Computed values

With r²SCAN+U, we obtain for swedenborgite BaCaFe4O7 (space group #33) a magnetization M of 0.00 μB per atom.
Calculations on Li2TeS3 (space group #14) with derived from diffusion Monte Carlo on cohesion (with LDA's fixed nodes) and from the RPA on formation and cohesion (on r²SCAN's orbitals) yield a cohesive-energy deficit in the random-phase approximation (RPA) of 0.10 eV per atom.
With r²SCAN+U, we obtain for MgCoAs2O7 (space group #14) a bulk modulus K of 104 GPa.
With HSE06, we obtain for sodium yttrium oxide (space group #15) a HSE06 Young's modulus of 158 GPa, a modulus of elasticity in shear of 63.7 GPa and a K of 101 GPa.
With r²SCAN, we obtain for C49 hafnium digermanide a volume of 17.8 Å3/atom. In the lab, it shows a volume of 18.03 Å³/atom (diffraction).
Calculations on Ti2SnO6 (space group #162) (ISPIN = 1) with r²SCAN yield a density of 5.32 g/cc and an atomization energy per atom of 6.09 eV per atom.
With a learned potential, Reuss's bound at 300 K, on a structure that the potential relaxed and DFT didn't, we obtain for Heusler ScAu2Al a Reuss-averaged bulk modulus BR at 300 K (ML potential) of 126.6 GPa.
With r²SCAN, we obtain for MgPtO3 (space group #161) a modulus of elasticity in shear of 95 GPa and a Young's modulus of 247 GPa.
Calculations on CaV2(PO4)2 (space group C2/c) with the RPA on the spins' coupling (on r²SCAN+U's orbitals) yield a RPA energy difference ΔE = E(AFM) − E(FM) of -25 meV per magnetic atom.
Calculations on the ZnSnSbP (1 0 3) surface (space group #24) with r²SCAN+rVV10 yield a surface energy σ of 0.67 J m⁻².
With r²SCAN, we obtain for TaAlB (space group Cmcm) a volume of 12.4 Å3/atom.
With HSE06, we obtain for Zn2SiTe4 (space group #121) a calculated bandgap energy of 1.96 eV.